Simulation summary

Compound; Symmetry; Case; Method; Remark; Result; experiment
C2 N2 Ti3 W1; R-3m, #166; -; DFT (PBEsol); -; near-Fermi-level density of states (DOS, window half-width ≈ 0.2 eV) 0.397 states/eV per atom; -
Nb2 Si3 Ti2; R-3m, #166; -; MACE-MPA-0 (machine-learned potential); -; average volume per atom 16.8 Å3/atom; -
Cd1 S1 Sn1 Te1; P2/m, #10; -; DFT (PBEsol); -; ΔE_f -0.34 eV per atom; -
Al2 Au2 Y1; I4/mmm, #139; -; PET-MAD-S 1.6 (machine-learned potential); without LO-TO splitting; maximum zone-center phonon frequency (no LO-TO splitting) 313 cm-1; -
Fe6 In2 Pb3 Sn1; Imm2, #44; at a pressure of 3 GPa; optB86b-vdW; not the ground state; "near-Fermi-level density of states (DOS, window half-width ≈ 0.4 eV) 0.728 states/eV per atom; spin polarization near E_F -33.85 %; maximum local spin moment 2.095 Bohr magnetons"; -
Al4S4BrClI2; P1; -; r2SCAN+D3(BJ); doubtful; conduction-band effective mass 0.55 m_0; -
SnFe3; Pm-3m; -; DFT-LDA; -; average volume per atom 12.8 Å3/atom; SnFe3 (P63/mmc): volume = 13.98 Å³/atom (diffraction)
Ag1 K1 O2; Pmmm, #47; -1% biaxial strain parallel to (001); HSE12; -; computed smallest direct gap 3.399 eV; -